Q: What does PBEsol on HSE06 bands + spin-orbit coupling give for Ga2SSe2 in Imm2, No. 44 (biaxially strained by -1% in the (001) plane)?
A: The electron mobility at 300 K (mean over directions) is 369.2 cm²/(V s), the electron mobility at 300 K (in the strained plane, on average) is 369.8 cm²/(V s), the electron mobility at 300 K (normal to the strained plane) is 368.1 cm²/(V s), the hole mobility at 300 K (mean over directions) is 14.12 cm²/(V s), the hole mobility at 300 K (in the strained plane, on average) is 16.11 cm²/(V s) and the hole mobility at 300 K (normal to the strained plane) is 10.13 cm²/(V s).

Task: estimate the PBEsol on HSE06 bands + spin-orbit coupling result for ordered Mg0.75Zn0.25O in P3m1, No. 156.
Answer: electron mobility at 300 K (mean over directions) 187.7 cm²/(V s), electron mobility at 300 K (in the basal plane) 208.3 cm²/(V s) and electron mobility at 300 K (along c) 146.5 cm²/(V s)

Task: estimate the PBEsol on HSE06 bands + spin-orbit coupling result for HfSiC2 in P63mc, No. 186.
Answer: electron mobility at 300 K (mean over directions) 260.6 cm²/(V s), electron mobility at 300 K (in the basal plane) 382.1 cm²/(V s), electron mobility at 300 K (along c) 17.44 cm²/(V s), hole mobility at 300 K (mean over directions) 179.4 cm²/(V s), hole mobility at 300 K (in the basal plane) 241.5 cm²/(V s) and hole mobility at 300 K (along c) 55.27 cm²/(V s)

Q: What does PBEsol on HSE06 bands + spin-orbit coupling give for Li2BaSrSb2 in P-3m1?
A: The electron mobility at 300 K (mean over directions) is 56.39 cm²/(V s), the electron mobility at 300 K (in the basal plane) is 72.14 cm²/(V s), the electron mobility at 300 K (along c) is 24.89 cm²/(V s), the hole mobility at 300 K (mean over directions) is 146.2 cm²/(V s), the hole mobility at 300 K (in the basal plane) is 123.3 cm²/(V s) and the hole mobility at 300 K (along c) is 191.8 cm²/(V s).

Task: estimate the PBEsol on HSE06 bands + spin-orbit coupling result for Ba2AuSb in Fm-3m (+1.5% biaxial strain in the (001) plane).
Answer: electron mobility at 300 K (mean over directions) 313.8 cm²/(V s), electron mobility at 300 K (in the strained plane, on average) 388.0 cm²/(V s), electron mobility at 300 K (normal to the strained plane) 165.4 cm²/(V s), hole mobility at 300 K (mean over directions) 113.0 cm²/(V s), hole mobility at 300 K (in the strained plane, on average) 99.99 cm²/(V s) and hole mobility at 300 K (normal to the strained plane) 138.8 cm²/(V s)

Task: estimate the PBEsol on HSE06 bands + spin-orbit coupling result for ordered In0.5Al0.5Sb in P-4m2, No. 115 (at a pressure of 1 GPa).
Answer: electron mobility at 300 K (mean over directions) 3220 cm²/(V s), electron mobility at 300 K (in the basal plane) 3208 cm²/(V s), electron mobility at 300 K (along c) 3245 cm²/(V s), hole mobility at 300 K (mean over directions) 676.7 cm²/(V s), hole mobility at 300 K (in the basal plane) 741.7 cm²/(V s) and hole mobility at 300 K (along c) 546.7 cm²/(V s)
In experiments on In0.5Al0.5Sb (alloy, F-43m) at ambient pressure, the hole mobility is 80 cm²/(V s) (298 K). In experiments on In0.5Al0.5Sb (alloy, F-43m), the hole mobility is 80 cm²/(V s) (298 K, p-type).

Q: What does PBEsol on HSE06 bands + spin-orbit coupling give for GaAlP2 in I-42d?
A: The electron mobility at 300 K (mean over directions) is 342.6 cm²/(V s), the electron mobility at 300 K (in the basal plane) is 356.9 cm²/(V s), the electron mobility at 300 K (along c) is 314.0 cm²/(V s), the electron mobility at 300 K (in the strained plane, on average) is 356.9 cm²/(V s), the electron mobility at 300 K (normal to the strained plane) is 314.0 cm²/(V s) and the hole mobility at 300 K (mean over directions) is 150.6 cm²/(V s).

Q: What does PBEsol on HSE06 bands + spin-orbit coupling give for LiGeP in P3m1, No. 156?
A: The electron mobility at 300 K (mean over directions) is 79.24 cm²/(V s), the electron mobility at 300 K (in the basal plane) is 93.67 cm²/(V s), the electron mobility at 300 K (along c) is 50.38 cm²/(V s), the hole mobility at 300 K (mean over directions) is 21.54 cm²/(V s), the hole mobility at 300 K (in the basal plane) is 5.150 cm²/(V s) and the hole mobility at 300 K (along c) is 54.33 cm²/(V s).

Q: What does PBEsol on HSE06 bands + spin-orbit coupling give for ordered Cd0.5Zn0.5Se in R3m, No. 160 (biaxially strained by +1% in the (0001) plane)?
A: The electron mobility at 300 K (mean over directions) is 696.0 cm²/(V s), the electron mobility at 300 K (in the strained plane, on average) is 696.0 cm²/(V s), the electron mobility at 300 K (normal to the strained plane) is 696.0 cm²/(V s), the hole mobility at 300 K (mean over directions) is 50.68 cm²/(V s), the hole mobility at 300 K (in the strained plane, on average) is 61.34 cm²/(V s) and the hole mobility at 300 K (normal to the strained plane) is 29.35 cm²/(V s).

Q: What does PBEsol on HSE06 bands + spin-orbit coupling give for AuAlS2 in R-3m, No. 166 (biaxially strained by +2% in the (0001) plane)?
A: The electron mobility at 300 K (mean over directions) is 411.4 cm²/(V s), the electron mobility at 300 K (in the strained plane, on average) is 409.0 cm²/(V s) and the electron mobility at 300 K (normal to the strained plane) is 416.1 cm²/(V s).

Q: What does PBEsol on HSE06 bands + spin-orbit coupling give for RbCdAs in P4/nmm, No. 129?
A: The electron mobility at 300 K (mean over directions) is 651.0 cm²/(V s), the electron mobility at 300 K (in the basal plane) is 751.7 cm²/(V s), the electron mobility at 300 K (along c) is 449.4 cm²/(V s), the hole mobility at 300 K (mean over directions) is 50.82 cm²/(V s), the hole mobility at 300 K (in the basal plane) is 71.33 cm²/(V s) and the hole mobility at 300 K (along c) is 9.809 cm²/(V s).

Q: What does PBEsol on HSE06 bands + spin-orbit coupling give for ZnSiN2 in P3m1, No. 156 (at a pressure of 9 GPa)?
A: The electron mobility at 300 K (mean over directions) is 491.3 cm²/(V s), the electron mobility at 300 K (in the basal plane) is 516.6 cm²/(V s), the electron mobility at 300 K (along c) is 440.6 cm²/(V s), the hole mobility at 300 K (mean over directions) is 33.72 cm²/(V s), the hole mobility at 300 K (in the basal plane) is 43.70 cm²/(V s) and the hole mobility at 300 K (along c) is 13.77 cm²/(V s).

Task: estimate the PBEsol on HSE06 bands + spin-orbit coupling result for cubic BP.
Answer: electron mobility at 300 K (mean over directions) 1514 cm²/(V s), electron mobility at 300 K (in the strained plane, on average) 1514 cm²/(V s), electron mobility at 300 K (normal to the strained plane) 1514 cm²/(V s), hole mobility at 300 K (mean over directions) 1112 cm²/(V s), hole mobility at 300 K (in the strained plane, on average) 1112 cm²/(V s) and hole mobility at 300 K (normal to the strained plane) 1112 cm²/(V s)
Experiment gives BP (F-43m) an electron mobility of 120 cm²/(V s) (zincblende) and a hole mobility of 500 cm²/(V s) (300 K, drift mobility, purest material).

Q: What does PBEsol on HSE06 bands + spin-orbit coupling give for AsP3 in R3, No. 146?
A: The electron mobility at 300 K (mean over directions) is 108.4 cm²/(V s), the electron mobility at 300 K (in the basal plane) is 60.85 cm²/(V s), the electron mobility at 300 K (along c) is 203.4 cm²/(V s), the hole mobility at 300 K (mean over directions) is 222.1 cm²/(V s), the hole mobility at 300 K (in the basal plane) is 230.2 cm²/(V s) and the hole mobility at 300 K (along c) is 206.0 cm²/(V s).

Task: estimate the PBEsol on HSE06 bands + spin-orbit coupling result for ZrGeC2 in P3m1, No. 156.
Answer: electron mobility at 300 K (mean over directions) 348.8 cm²/(V s), electron mobility at 300 K (in the basal plane) 512.4 cm²/(V s), electron mobility at 300 K (along c) 21.52 cm²/(V s), hole mobility at 300 K (mean over directions) 29.31 cm²/(V s) and hole mobility at 300 K (in the basal plane) 42.07 cm²/(V s)

Task: estimate the PBEsol on HSE06 bands + spin-orbit coupling result for chalcopyrite Ga0.5Al0.5N.
Answer: electron mobility at 300 K (mean over directions) 1003 cm²/(V s), electron mobility at 300 K (in the basal plane) 1019 cm²/(V s) and electron mobility at 300 K (along c) 971.8 cm²/(V s)
Experiment gives Ga0.5Al0.5N (alloy, P63mc) an electron mobility of 33.6 cm²/(V s) (film, doped, 1.4e+18 carriers per cm³, 295 K, Hall mobility, van der Pauw Hall effect) and an electron mobility of 74 cm²/(V s) (film, 4.4e+18 carriers per cm³, n-type, Si-In co-doped).